Within WC, a sheet of WSeTe (remark: doubtful) is found to have a valence band maximum below the vacuum level of 4.67 eV.

Within DFT (PBEsol), BaSr2RuSb2O6 (space group No. 156) is found to have a volume per atom of 15.6 Å^3/atom.

In4NAs3 (space group Pmm2) (on the lattice of In4NP3) was studied in HSE06 hybrid DFT, where its calculated VBM–CBM gap equals 0.00 eV.

Within DFT (PBEsol), Sr2CoZnO2S2 (space group P3m1) (on the lattice of Sr2CoZnO2Se2) is found to have a magnetization M of 0.38 Bohr magnetons per atom.

C10H8Br2Cl2N2Pt (space group No. 2) (at 1 GPa) was studied in optB88-vdW, where its volume per atom equals 12.1 Å^3/atom. In the lab, C10H8Br2Cl2N2Pt (P-1) at ambient pressure shows a volume of 13.07 Å³/atom (150 K, diffraction).

Within r2SCAN meta-GGA, Mn14FeAl (space group No. 38) is found to have an electronic DOS in a window of about ±0.4 eV centered on the Fermi energy of 0.718 states/eV per atom, a spin polarization P close to the Fermi level of -44.68 % and a largest atomic spin magnetic moment of 3.794 μB.

GaAl3P3As (space group No. 160) was studied in DFT (PBEsol), where its bulk modulus B equals 83 GPa.

Within r2SCAN meta-GGA, Ag2Sb2MnTe6 (space group No. 12) is found to have an average distance from the Te site to the atoms in its nearest-neighbour shell of 2.963 Å.

Within r2SCAN+D4, PN2Cl5 (space group No. 1) is found to have a volume per atom of 26.3 Å^3/atom.

Within DFT (PBEsol), Pb2SeTe (space group P3m1) is found to have a ΔE_f of -0.29 eV atom⁻¹.

C8H7NS2 (space group No. 4) was studied in r2SCAN+D4 (remark: doubtful), where its effective mass of electrons equals 4.20 mₑ.

Within r2SCAN meta-GGA, ScTa6Nb2 (space group P-3m1) (+1% uniaxial strain along [11-20]) is found to have a volume per atom of 18.6 Å^3/atom.